Computed values

With RPBE, we obtain for fct FePt a net spin moment of 1.66 μB/atom. Experimentally, it has a net moment of 1.7 μB/atom.
With DFT (r2SCAN), we obtain for Heusler Co2MnSb [Fm-3m] a net spin moment of 1.50 μB/atom.
With DFT (LDA), we obtain for a sheet of VTeSe a net spin moment of 0.25 μB/atom.
Calculations on IrCo [P3̄m1] (2/2 superlattice) with DFT-PBEsol yield a net spin moment of 0.81 μB/atom.
With DFT (LDA), we obtain for a sheet of VAsBr (bilayer, 180° twist, As above a hollow site) a net spin moment of 0.15 μB/atom.
Calculations on CoPtCu2 [P4mm] with SCAN yield a net spin moment of 0.52 μB/atom.
Calculations on a sheet of VS2 (two layers, turned 180°, S over S) with DFT (LDA) yield a net spin moment of 0.12 μB/atom.
With DFT (LDA), we obtain for NiPtFe₂ [P4/mmm] a net spin moment of 1.58 μB/atom.
With DFT (LDA), we obtain for a sheet of CoI₂ (cobalt(II) iodide) a net spin moment of 0.34 μB/atom.
With hybrid DFT (HSE06), we obtain for TiNbCrN3 [P-3m1] a net spin moment of 0.40 μB/atom.
Calculations on Mn2FePdNi4 [P-4m2] (2 + 2 superlattice) with DFT-PBEsol yield a net spin moment of 1.47 μB/atom.
With DFT-PBE, we obtain for Cd2MnNiO4 [P3m1] (1 + 1 superlattice) (remark: not the ground state) a net spin moment of 0.84 μB/atom.
With TPSS, we obtain for α-ferrous sulfate a net spin moment of 0.67 μB/atom.
With DFT (LDA), we obtain for Ni₂CoFeMn [Pc] (2/2 superlattice) a net spin moment of 1.59 μB/atom.
Calculations on a sheet of NiBr2 with DFT (LDA) yield a net spin moment of 0.67 μB/atom.
Calculations on VCsI₃ [P6₃/mmc] with r²SCAN+rVV10 yield a net spin moment of 0.60 μB/atom.